First-principles data

Ca1 K1 Mn1 O4 (Fdd2, orthorhombic); DFT-r2SCAN; atomic volume: 15.0 Å3/atom
MgCrO4 (I-4); r2SCAN+U; atomic volume: 22.8 Å3/atom [lab value: MgCrO4 (Cmcm): volume 11.78 Å³/atom (diffraction)]